When Ba2GeS4 (space group Pnma) is calculated with r2SCAN+rVV10, the volume is 27 Å³/atom. As measured, it has a volume of 26.92 Å³/atom (diffraction).